When rhombohedral KBe$_{2}$BO$_{3}$F$_{2}$ (R$\bar{3}$c) is calculated with DFT (r2SCAN), the theoretical smallest direct gap is 6.982 eV. Experimentally, KBe2BO3F2 (R32) has an optical gap of 9.7 eV (7 K, lowest).